Task: estimate the r2SCAN result for infinite-layer CaCuO2 ([100] axis strained by +2%, remaining dimensions unchanged).
Answer: average nearest-neighbor distance 2.068 Å, distance from calcium to the closest atom in its first coordination shell 2.485 Å and distance from Ca to its farthest first-shell neighbor 2.515 Å

Task: estimate the CAM-B3LYP result for RbKLaYO4 in P2/m.
Answer: volume 18 Å³ per atom

Q: What does MACE-MPA-0 (machine-learned potential) give for PbBiO2I in I4mm?
A: The formation energy is -1.3 eV per atom.

Task: estimate the PBEsol result for Ba2SrNSb in P4/mmm (on the lattice of Ba2SrNBi).
Answer: lowest zone-centre optic mode frequency (negative when imaginary) -66.10 cm⁻¹

Task: estimate the PBEsol result for TlInBr3 in R3.
Answer: formation energy -0.9 eV per atom

Q: What does HSE06 give for BaCu2SiSe2Te2 in C2?
A: The lattice parameter a is 9.528 Å, the unit-cell edge length b is 8.933 Å, the cell parameter along the c axis is 6.536 Å, the density ρ is 5.261 g cm⁻³, the average nearest-neighbor distance is 2.522 Å and the conventional unit cell angle β is 126.8 °.

Q: What does r2SCAN give for La4Ru4SiGe3 in I4mm?
A: The volume is 22 Å³ per atom.

Q: What does LDA give for Sn2TeSe6 in C2/m (remark: without LO-TO splitting)?
A: The ω_max(Γ) is 244 cm⁻¹.

Task: estimate the r2SCAN result for Ba2SrSnO in P4/mmm.
Answer: lowest zone-centre optic mode frequency (negative when imaginary) 51.29 cm⁻¹

Q: What does HSE06 give for Sr3Ga2As4 in C2/m?
A: The volume is 28 Å³ per atom.

Task: estimate the r2SCAN+SOC result for ordered WSi1.75Ge0.25 in Imm2.
Answer: calculated bandgap 0.0 eV

Q: What does PET-OMAD-S (machine-learned potential) give for ScBS3 in C2/m?
A: The K0 is 83 GPa.

Task: estimate the optB86b-vdW+U result for BeMn2O8 in P-3m1.
Answer: conduction-band effective mass 2.69 m₀

Q: What does r2SCAN+rVV10 give for ordered Hf0.5Ti0.5S2 in P-3m1?
A: The volume is 21 Å³ per atom.

Q: What does r2SCAN give for ZrGeO4 (zirconium germanate) in Cmmm?
A: The formation energy is -2.7 eV per atom.

Task: estimate the GFN1-xTB (tight binding) result for ordered Ga0.4Al0.6P in Cm.
Answer: volume 22 Å³ per atom

Task: estimate the HISS result for Ga3AlSb2P2 in Cmm2.
Answer: calculated bandgap 1.2 eV

Q: What does HSE12s give for In8SnPb in C2/m (-2.4% isotropic strain within the (010) plane)?
A: The volume is 27 Å³ per atom.

In the lab, CaSnO3 (R-3) shows a band gap of 4.4 eV (powder, optical absorption).
Q: What does HSE06 give for CaSnO3 (calcium stannate) in R-3?
A: The calculated bandgap is 4.7 eV.

Q: What does r2SCAN+SOC give for ordered W0.4Mo0.6 in R-3m?
A: The volume is 16 Å³ per atom.

Q: What does r2SCAN give for Ta2W2Nb in I4mm?
A: The mean density of states in a window of roughly ±0.2 eV centred on EF is 0.855 states/eV per atom.

Q: What does RPA@r2SCAN give for Li2AgAsS4 in I-42m?
A: The formation energy is -0.8 eV per atom.

Task: estimate the r2SCAN result for CsAuTeSe2 in C2/c.
Answer: average electronic part of the relative permittivity 6.216 and directionally averaged long-wavelength refractive index 2.493

Task: estimate the HSE06 result for In3Al2N3As2 in R3m (remark: doubtful).
Answer: mean density of states in a window of roughly ±0.2 eV centred on EF 0.062 states/eV per atom